DFT results

VP₂ in #12 (uniaxially strained by +1.6% along [001], zero transverse strain) was studied in PBEsol (remark: without LO-TO splitting), where its highest phonon wavenumber at q = 0 (without LO–TO splitting) equals 449 cm-1.
Within r2SCAN, Sn₂PdSrSi in #107 (remark: without LO-TO splitting) is found to have a highest phonon wavenumber at q = 0 (without LO–TO splitting) of 319 cm-1.
Within HSE06, Sc2CoIn in P4/mmm (remark: without LO-TO splitting) is found to have a highest phonon wavenumber at q = 0 (without LO–TO splitting) of 261 cm-1.
Within HSE12s, Sn₂AlGaRh₄ in #47 (remark: without LO-TO splitting) is found to have a highest phonon wavenumber at q = 0 (without LO–TO splitting) of 286 cm-1.
pyrochlore Sc2Si2O7 in Fd-3m (at 4 GPa) was studied in rigid-ion Morse (force field) (remark: without LO-TO splitting), where its highest phonon wavenumber at q = 0 (without LO–TO splitting) equals 954 cm-1.
Within HSE12, PbNb₂C in #194 (remark: without LO-TO splitting) is found to have a highest phonon wavenumber at q = 0 (without LO–TO splitting) of 655 cm-1.
Within PET-OMat-S (machine-learned potential), AlInSc₂N₄ in #160 (remark: without LO-TO splitting) is found to have a highest phonon wavenumber at q = 0 (without LO–TO splitting) of 661 cm-1.
Cs2Na2Mg4As3P in I4mm was studied in r2SCAN (remark: without LO-TO splitting), where its highest phonon wavenumber at q = 0 (without LO–TO splitting) equals 360 cm-1.
L12 Rh₃Zr in #221 (+1.2% biaxial strain parallel to (111)) was studied in PBEsol (remark: without LO-TO splitting), where its highest phonon wavenumber at q = 0 (without LO–TO splitting) equals 210 cm-1.
CdScSe2 in R-3m was studied in PBEsol (remark: without LO-TO splitting), where its highest phonon wavenumber at q = 0 (without LO–TO splitting) equals 269 cm-1.
Within rVV10, SnVS₂Se₂ in #164 (+1% biaxial strain parallel to (0001)) (remark: without LO-TO splitting) is found to have a highest phonon wavenumber at q = 0 (without LO–TO splitting) of 335 cm-1.
When Ge0.25Si0.75 (diamond-type random alloy, Fd-3m) is measured, the highest zone-centre phonon is 502 cm⁻¹ (film, 300 K, Raman scattering). ordered Ge₀.₂₅Si₀.₇₅ in #10 (-1% biaxial strain parallel to (010)) was studied in optB88-vdW (remark: without LO-TO splitting), where its highest phonon wavenumber at q = 0 (without LO–TO splitting) equals 498 cm-1.